Simulation summary

PET-OMat-S (machine-learned potential) predicts that CoNiSi2 [P2_1/m, no. 11] (m/n superlattice, m = 2, n = 2) has an atomic volume of 11.4 Å3/atom.
PBEsol predicts that TaTiIr2Rh2Zn2 [P-4m2] (2 + 2 superlattice) has an atomic volume of 14.1 Å3/atom.
MACE-MPA-0 (machine-learned potential) predicts that La2CoNi [P-3m1, no. 164] (m/n superlattice, m = 3, n = 3) has an atomic volume of 22.8 Å3/atom.
PET-OMAD-S (machine-learned potential) predicts that ordered CuAl0.5In0.5Br4 [C2, no. 5] (m/n superlattice, m = 2, n = 2) has an atomic volume of 29.8 Å3/atom.
SevenNet-l3i5 (machine-learned potential) predicts that MgZrO3 [R3c, no. 161] has an atomic volume of 11.9 Å3/atom.
PET-MAD-S 1.6 (machine-learned potential) gives ordered Mg0.75Zn0.25Se0.5Te0.5 [Pmm2, no. 25] an atomic volume of 28.7 Å3/atom.
LAK gives NiAs-type AlP an atomic volume of 15.9 Å3/atom.
SevenNet-0 (machine-learned potential) predicts that ordered NbZr0.5Ti0.5Si2 [Pm, no. 6] has an atomic volume of 16.0 Å3/atom.
r²SCAN-L gives ordered Mo0.5W0.5Si0.5Ge1.5 [Amm2, no. 38] (m/n superlattice, m = 1, n = 1) an atomic volume of 14.8 Å3/atom.
LDA predicts that Fe4InGa [P-3m1] (1 + 1 superlattice) has an atomic volume of 12.5 Å3/atom.
PET-MAD-S 1.6 (machine-learned potential) gives ordered TiMg0.5Zn0.5Ga [P-3m1, no. 164] (m/n superlattice, m = 2, n = 2) an atomic volume of 16.1 Å3/atom.
PBEsol gives TaVIr2 [P4/mmm] (1 + 1 superlattice) an atomic volume of 14.5 Å3/atom.
HSE06 predicts that Rb2Al2BiAsH2 [Pm] (3 + 3 superlattice) has an atomic volume of 26.1 Å3/atom.
r²SCAN predicts that Ta3Ti3Ge2 [R32, no. 155] (m/n superlattice, m = 1, n = 1) has an atomic volume of 16.5 Å3/atom.
PBEsol predicts that ordered Pd2AgZn0.5Hg0.5 [Pmmm, no. 47] (m/n superlattice, m = 3, n = 3) has an atomic volume of 15.5 Å3/atom.
PET-MAD-S 1.6 (machine-learned potential) predicts that CsKAgF5 [Pmmm] (1 + 1 superlattice) has an atomic volume of 19.9 Å3/atom.
r²SCAN+D3(BJ) gives ordered ZrSnS2Se1.5Te0.5 [P3m1, no. 156] (m/n superlattice, m = 4, n = 4) an atomic volume of 25.0 Å3/atom.
SevenNet-0 (machine-learned potential) gives Ti2Sn [P6_3/mmc, no. 194] an atomic volume of 18.5 Å3/atom. Experiment gives it a volume of 17.81 Å³/atom (diffraction).
PBEsol gives ordered Ga0.5Al0.5P0.25As0.75 [Pmm2, no. 25] an atomic volume of 22.1 Å3/atom.
PBEsol predicts that Ti2NbMo3 [C2/m, no. 12] has an atomic volume of 15.8 Å3/atom.
PBEsol predicts that ordered CoVSe1.5S1.5 [Pm, no. 6] (m/n superlattice, m = 1, n = 1) has an atomic volume of 15.5 Å3/atom.
PET-OMat-S (machine-learned potential) gives ordered IrSn0.5Ge0.5 [P-3m1, no. 164] (m/n superlattice, m = 2, n = 2) an atomic volume of 18.3 Å3/atom.
PBEsol predicts that La2MnRh2 [Immm, no. 71] has an atomic volume of 21.0 Å3/atom.
PBEsol predicts that Ti4Mo [I4/m, no. 87] has an atomic volume of 16.2 Å3/atom.